| Compound | Space group | Case | lab value | Method | Result |
|---|---|---|---|---|---|
| M'-yttrium orthotantalate | - | under uniaxial strain of +1.6% in the [100] direction | unstrained YTaO4 (C2/c): band gap 5.0 eV (transmittance) | HSE06@PBE | theoretical minimum vertical band gap 6.266 eV |
| β-gallium monosulfide | P6_3/mmc | -2.25% biaxial strain parallel to (0001) | - | DFT (LDA) | lowest q = 0 optical phonon frequency ν_opt (minus sign if imaginary) 15.29 cm^-1 |
| Ru7Co | Amm2 | - | - | PET-OMat-S (machine-learned potential) | E_f 0.05 eV per atom |
| GeSi4C4Sn | P3m1 | -0.75% biaxial strain parallel to (0001) | - | GFN1-xTB (tight binding) | average DOS within approximately ±0.2 eV of the Fermi level 0.299 states/eV per atom; strain energy 1.885 meV/atom; average in-plane normal stress (+ tensile, − compressive) -2.961 GPa |
| HfZrTi2O8 | Pm | [001], [010] shear strain component = +3% | - | AM05 | theoretical band-gap energy 3.29 eV |
| In4PAsSb2 | R3m | - | - | SevenNet-0 (machine-learned potential) | Voigt–Reuss–Hill shear modulus 12.38 GPa; polycrystalline Young's modulus (Hill) 33.59 GPa; elastic tensor component C11 54.64 GPa; elastic tensor component C12 29.63 GPa; elastic tensor component C13 29.88 GPa; elastic tensor component C33 62.85 GPa |
| In2GaAl3P3As3 | Cm | - | - | DFT-PBEsol | E_f -0.36 eV per atom |
| Hf2ZrTiO8 | Pmm2 | under uniaxial strain of +1.5% in the [100] direction | - | AM05 | theoretical minimum vertical band gap 2.360 eV |